compound, space group, system, functional, remark, result, experiment
Ba3Cd3SbAs2H3, R3, on the lattice of Ba3Mg3SbAs2H3, DFT-PBEsol, doubtful, mean electronic relative permittivity 11.90; long-wavelength refractive index (mean over directions) 3.450, -
SrMgSi, P4₂/mmc, -, DFT-PBEsol, without LO-TO splitting, highest zone-center phonon frequency 262 cm-1, -
LiCuGa2Se2S2, C2, -1.2% biaxial strain in the (010) plane, PET-OMat-S+D3(BJ) (machine-learned potential), -, volume 20.2 Å³/atom, -
NbMnFeSn, F-43m, -, DFT-HSE06, -, elastic constant C44 145.5 GPa; Poisson's ratio (Hill average) 0.240; longitudinal speed of sound in a polycrystal 6.588 km/s; transverse speed of sound in a polycrystal 3.854 km/s; elastic Debye temperature 527.6 K, -
HfPdGe, F4̄3m, -, v2-sregTM, -, mean electron effective mass 0.63 m_e, -
MgTi₂Au₃, P4/mmm, -, DFT-r2SCAN, -, lowest optical phonon at the zone centre (negative if imaginary) 57.29 cm⁻¹, -
Ba₂OsBiO₆, R3̄, pressurized to 1.5 GPa, DFT-HSE06, not the ground state, calculated band gap 2.18 eV, -
KNaTeBr6, P312, -, rMS-RPBEl, -, volume 42.7 Å³/atom, -
Zr₅WC₃, P3m1, -, r2SCAN+SOC, -, volume 16.4 Å³/atom, -
Mg₃Pt₂Ag, P4/mmm, -, PBEsol+SOC, -, calculated band gap 0.00 eV, -
HfZrCN, I4₁md, -, r2SCAN+SOC, -, density of states within about 0.2 eV of the Fermi level 0.220 states/eV per atom, -
Y₃Co₂Ga, P4/mmm, "(001) plane strained biaxially by -2.25%, remaining dimensions unchanged", DFT-HSE06, -, "density of states within about 0.2 eV of the Fermi level 0.389 states/eV per atom; spin polarisation near the Fermi level 4.99 %; largest spin moment on one atom 1.635 μB; mean in-plane stress, positive in tension -3.737 GPa", -
BaSrAu₂, P4/mmm, -, DFT-HSE06, -, volume 30.3 Å³/atom, -
Sn3Ge5, P-4m2, "+1.5% biaxial strain in the (110) plane, other dimensions held", vdW-DF-C09, -, density of states within about 0.2 eV of the Fermi level 0.067 states/eV per atom, -
Zr2PtNiGe2, R3m, -, DFT-PBEsol, -, hole mass (harmonic mean over directions) 0.697 m_e; shear modulus (Hill average) 72.07 GPa; Young's modulus (Hill average) 187.0 GPa; elastic constant C11 249.4 GPa; elastic constant C12 108.9 GPa, -
KLaTi₂O₆, Imm2, -, PBEsol+U, -, mean electron effective mass 1.00 m_e, -
L10 AuCu, -, -2% strain applied along the [100] axis, PET-OMAD-S (machine-learned potential), -, volume 14.1 Å³/atom, unstrained AuCu (P4/mmm): volume = 14.39 Å³/atom (diffraction)
SrCaCd₂, Fm3̄m, -, DFT-PBEsol, without LO-TO splitting, highest zone-center phonon frequency 152 cm-1, -
Pt₄Pd₅Au₃, Cm, -, EAM (force field), -, volume 15.3 Å³/atom, -
VSn₂S₂Se₄, P3m1, with the lattice vectors of TaSn₂S₂Se₄, MS-B86bl, -, net magnetic moment 0.11 μB/atom, -
Li₂BiSbSe₄, P2/m, with the lattice vectors of Li₂BiSbS₄, DFT-r2SCAN, -, lowest optical phonon at the zone centre (negative if imaginary) 51.12 cm⁻¹, -
Cu₃Zn₂Al, Cmmm, -, DFT-PBEsol, -, formation energy -0.15 eV/atom, -
TiSiO₄, I4̄, "(001) biaxial strain, ε = +3%", DFT-PBEsol, -, calculated smallest direct gap 4.130 eV, -
Ag₄TiTe₂S₂, C2, -, DFT-HSE06, -, highest zone-centre vibration of the computed cell 388.9 cm⁻¹; energy of mixing from Ag4TiTe4 and Ag4TiS4 in the I-42m structure 1.873 meV/atom, -
TaAlSeCl4, C2, -, r2SCAN+SOC, -, hole mass (harmonic mean over directions) 0.489 m_e, -
K₃Cu₃P₂, R3̄m, -, PET-OMAD-S (machine-learned potential), without LO-TO splitting, highest zone-center phonon frequency 373 cm-1, -
rutile SnO₂, P4₂/mnm, +2.4% strain applied along the [100] axis, PBEsol+SOC, -, calculated smallest direct gap 0.977 eV, unstrained SnO2 (P42/mnm): band gap = 3.54 eV
NbFe₄Pd, F4̄3m, -, DFT-HSE06, -, net magnetic moment 1.60 μB/atom, -
KSnH, Ama2, "(001) biaxial strain, ε = -3%", DFT-PBEsol, without LO-TO splitting, highest zone-center phonon frequency 1496 cm-1, -
Ti₂Fe₃P₂, R3m, -, r2SCAN0+SOC, -, calculated band gap 2.78 eV, -
β-MoGe₂, I4/mmm, "-3.6% [100] uniaxial strain, lateral dimensions fixed", DFT (LDA), -, "density of states within about 0.2 eV of the Fermi level 0.259 states/eV per atom; mean Fermi velocity 4.245 10⁵ m/s; energy relative to the unstrained cell 22.16 meV/atom; uniaxial stress, positive in tension -13.89 GPa", -
Ba₂Ag₂SeTeCl₂, P4mm, -, HISS+SOC, -, elastic constant C13 27.19 GPa; elastic constant C33 46.67 GPa; elastic constant C44 19.27 GPa; Poisson's ratio (Hill average) 0.298; longitudinal speed of sound in a polycrystal 3.239 km/s; transverse speed of sound in a polycrystal 1.738 km/s, -